DFT results

C54-Si2Ti, -1.6% biaxial strain in the (100) plane by GGA-PBEsol -> theoretical electronic band gap 0.00 eV; vs experiment: unstrained Si2Ti (Fddd): band gap 0 eV (a metal, no gap)
Ga4N3P (space group Cm) by r²SCAN -> shear modulus (VRH average) 84.90 GPa, Hill-averaged Young's modulus 213.8 GPa, Poisson's ratio (Voigt–Reuss–Hill average) 0.259, estimated Vickers hardness (empirical correlation) 12.82 GPa, v_L (polycrystal) 6.928 km s⁻¹, aggregate shear-wave velocity V_S 3.951 km s⁻¹
Ga2MgSSeTe2 (space group P1) by DFT-LDA -> theoretical electronic band gap 1.39 eV
CdPbS3Sn (space group P3m1) by r²SCAN (remark: doubtful: two programs disagree under PBEsol) -> conduction-band effective mass 0.27 m₀
AuBiCa (space group P63mc) by GGA-PBEsol -> volume per atom 25.4 Å3/atom; vs experiment: AuBiCa (F-43m): volume 26.80 Å³/atom (diffraction)
KSbTe2 (space group R-3m) by MVS -> theoretical electronic band gap 1.48 eV
PdSi (space group P4/nmm) by r²SCAN (remark: without LO-TO splitting) -> highest optical phonon frequency at Γ 354 1/cm
Ag3CaGa2 (space group P6/mmm) by GGA-PBEsol (remark: without LO-TO splitting) -> highest optical phonon frequency at Γ 212 1/cm